First-principles data

Task: estimate the r2SCAN+U result for Na2CuTiO4 [P-1].
Answer: V/N 11 Å³/atom

Task: estimate the DFT-r2SCAN result for CaIrO3-type calcium titanate.
Answer: V/N 11 Å³/atom
In the lab, CaTiO3 (Pnma) shows a volume of 11.18 Å³/atom (diffraction).

Task: estimate the DFT-r2SCAN result for orthorhombic antiperovskite Ba₃GeO.
Answer: V/N 31 Å³/atom

Q: What does r2SCAN+rVV10 give for CaBeSi₂ [Cmcm] (NSP calculation)?
A: The V/N is 17 Å³/atom.